Calculated properties

## orthorhombic Nb$_2$Ti$_3$C$_2$N$_3$ (space group Imm2, No. 44), -0.75% biaxial strain in the (001) plane
DFT-r2SCAN results
density of states within about 0.2 eV of the Fermi level: 0.395 states/eV per atom
energy relative to the unstrained cell: 2.282 meV/atom
mean in-plane stress, positive in tension: -4.485 GPa

## monoclinic Pb$_3$S$_2$Se (space group P2/m, No. 10)
PET-OMat-S (machine-learned potential) results
energy of formation: -0.6 eV per atom

## trigonal Zn$_2$CdMgO$_4$ (space group P3m1, No. 156), -1.5% biaxial strain in the (0001) plane, other dimensions held
DFT-PBE results
calculated band gap: 0.4 eV

## monoclinic AuP$_2$SbSe$_6$ (space group C2, No. 5), on the lattice of AgP2SbSe6
PBE+D3(BJ) results
calculated smallest direct gap: 0.979 eV

## cubic technetium mononitride (TcN) (space group Pm$\bar{3}$m, No. 221)
DFT-PBEsol results
density of states within about 0.2 eV of the Fermi level: 0.637 states/eV per atom

## 1T-hafnium diselenide, -1.5% uniaxial strain along [11-20]
PBE+D3(BJ) results
lowest optical phonon at the zone centre (negative if imaginary): 97.82 cm⁻¹

## rhombohedral ZrAl$_2$PbO$_6$ (space group R32, No. 155)
DFT (LDA) results
remark: doubtful: it includes the strain energy of another functional's geometry
energy of formation: -2.9 eV per atom

## Ba2ZrTiO6 (space group Amm2), +1% uniaxial strain along [100], other dimensions held
DFT-PBE results
calculated band gap: 2.7 eV
observed: unstrained Ba2ZrTiO6 (alloy, Pm-3m): band gap 3.3 eV (diffuse reflectance)